LuSc3S6 (No. 12) by r2SCAN meta-GGA => E_f -2.22 eV/atom
Ta5Si3N (No. 193) by DFT (PBE) => E_f -0.69 eV/atom
KNaMgTe2 (No. 2) by DFT (PBE) => E_f -0.98 eV/atom
Na2CuV2F14 (No. 14) by r2SCAN+U+rVV10 => E_f -2.69 eV/atom
Mn4PdAg (No. 123) by r2SCAN meta-GGA => E_f -0.18 eV/atom
Re3B (No. 63) by DFT (PBE) => E_f -0.21 eV/atom
cubic perovskite CsYbF3 (Pm-3m) by DFT (PBE) => E_f -3.29 eV/atom
LiTi2Cl6 (No. 2) by r2SCAN+U+rVV10 => E_f -1.91 eV/atom
CaO2 (P63/mmc) by r2SCAN meta-GGA => E_f -2.02 eV/atom; vs experiment: CaO2 (I4/mmm): formation enthalpy = -659.4 kJ/mol (298 K)
U3O7 (No. 71) by r2SCAN meta-GGA => E_f -3.40 eV/atom; vs experiment: U3O7 (β, tetragonal): formation enthalpy = -819.1 kcal/mol (298 K)
Cs9Bi2Mn2Cl7 (No. 139) by r2SCAN+rVV10 => E_f -1.72 eV/atom
YSiB2 (No. 55) by r2SCAN meta-GGA => E_f -0.45 eV/atom
CrF3 (No. 70) by r2SCAN+rVV10 => E_f -3.03 eV/atom; vs experiment: CrF3 (R-3c): formation enthalpy = -1147 kJ/mol (298.15 K, critical assessment of measured equilibria)
Pd2SeS4 (No. 63) by r2SCAN+rVV10 => E_f -0.23 eV/atom
CeVO4 (No. 141) by r2SCAN+U => E_f -3.20 eV/atom
Ir2Bi7I3 (No. 8) by r2SCAN+rVV10 => E_f -0.15 eV/atom
Ag2HgSnSe4 (I-4) by r2SCAN+rVV10 => E_f -0.27 eV/atom
Nd3HgN (Pm-3m) by DFT (PBE) => E_f -0.75 eV/atom
Cs3AuTe (No. 148) by DFT (PBE) => E_f -0.69 eV/atom
NdMgAg2 (R-3m) by DFT (PBEsol) => E_f -0.28 eV/atom
ThTa2N4 (Cmcm) by r2SCAN meta-GGA => E_f -1.50 eV/atom
KN3 (No. 12) by r2SCAN meta-GGA => E_f -0.17 eV/atom; vs experiment: KN3 (I4/mcm): formation enthalpy = -0.33 kcal/mol
NaFeOF2 (Pna21) by r2SCAN+U => E_f -2.42 eV/atom
rock-salt BP by DFT (PBE) => E_f 0.63 eV/atom; vs experiment: BP (F-43m): formation enthalpy = -115 kJ/mol (give or take 0.024, from β-rhombohedral boron and white phosphorus, at 298 K, by fluorine combustion calorimetry)
VHPO4 (No. 36) by r2SCAN+U => E_f -2.17 eV/atom
YU2S2 (P-3m1) by r2SCAN meta-GGA => E_f -1.35 eV/atom
MgIr2Sn2 (No. 164) by r2SCAN meta-GGA => E_f -0.35 eV/atom
LiTaWO6 (No. 149) by r2SCAN meta-GGA => E_f -2.55 eV/atom
BaPdRuO5 (No. 63) by r2SCAN meta-GGA => E_f -1.53 eV/atom
Na7Sb6S13 (No. 148) by r2SCAN+rVV10 => E_f -0.77 eV/atom
Cs4Cu2Fe4O9 (No. 5) by r2SCAN meta-GGA => E_f -1.53 eV/atom
K12Fe24O41 (No. 8) by r2SCAN+U => E_f -1.71 eV/atom